DFT results

ScAgTe$_2$ (space group R3m), (11-20) surface, 6.3 Å film by DFT-PBEsol → electron affinity 4.43 eV
CsTlZn$_2$Sb$_2$ (space group P-3m1), (11-20) surface, 11.3 Å film by DFT-r2SCAN → electron affinity 2.96 eV
InSbS$_3$ (space group C2/m), isolated sheet, 1 layer by HSE06+D3 → electron affinity 4.31 eV
FrLuS2 (space group R-3m), (11-20) surface, 7.9 Å film by r2SCAN+SOC → electron affinity 1.56 eV
Ge2Si7C (space group R3m), (11-20) surface, 3.7 Å film by DFT-r2SCAN → electron affinity 4.62 eV
ZnO (space group R3m), (11-20) surface, 6.4 Å film by DFT (LDA) → electron affinity 4.32 eV [observed: ZnO (P63mc): electron affinity 4.38 eV ((11-20) face)]
CsRbCaCl4 (space group I4mm), (100) surface, 13.3 Å film by DFT-PBEsol → electron affinity 1.37 eV
Ag$_2$HgGeSeTe$_3$ (space group Cm), (010) surface, 13.3 Å film by DFT-HSE06 → electron affinity 4.65 eV
KZnP, (11-20) surface slab, about 10 Å thick (on the ordered crystal's own axes) by HISS → electron affinity 2.19 eV
CsIrS2 (cesium iridium sulfide) (space group P63/mmc, hexagonal), (11-20)-oriented surface, 9.4 Å slab by DFT-PBEsol → electron affinity 2.60 eV
In$_3$AsSSe$_2$ (space group Pmn2$_1$), (100) surface, 6.2 Å film by DFT-r2SCAN → electron affinity 4.37 eV
Sc4GeO8 (space group C2/m), (100) surface, 5.0 Å film by DFT-HSE06 → electron affinity 2.91 eV
Fr$_2$TlRhF$_6$ (space group Fm-3m), (110) surface, 9.8 Å film by DFT-PBEsol → electron affinity 3.51 eV
calcium dichloride (CaCl$_2$) (space group P4$_2$/mnm), (101) surface, 3.5 Å film by vdW-DF → electron affinity 2.31 eV
CsRbAuCl (space group R3m), (11-20) surface, 7.2 Å film by vdW-DF-cx → electron affinity 1.35 eV
AlB$_2$P$_2$As (space group I-4m2), (100) surface, 6.9 Å film by DFT-HSE06 → electron affinity 4.85 eV
CsGaBiH (space group P3m1), (11-20) surface, 6.8 Å film by DFT-PBEsol → electron affinity 2.59 eV
Ruddlesden–Popper NaLaTiO$_4$, (100) surface, 3.7 Å film by r2SCAN+D3(BJ) → electron affinity 1.88 eV
MgY$_2$GeO$_6$ (space group R-3), (11-20) surface, 8.1 Å film by DFT-PBEsol → electron affinity 3.02 eV
SrAuAs (space group P6$_3$/mmc), (11-20) surface, 4.5 Å film by DFT (LDA) → electron affinity 2.93 eV
Cd$_3$S$_2$Te (space group P6$_3$mc), (10-10) surface, 7.4 Å film by DFT-r2SCAN → electron affinity 4.09 eV
HfSnO4 (space group P2/c), (010) surface, 11.5 Å film by r2SCAN+D3(BJ) → electron affinity 3.98 eV
CdHg2Zn2Se5 (space group Imm2), (100) surface, 8.3 Å film by r2SCAN+rVV10 → electron affinity 4.41 eV
Ga5NPAs3 (space group Cm), (010) surface, 5.7 Å film by DFT-HSE06 → electron affinity 4.40 eV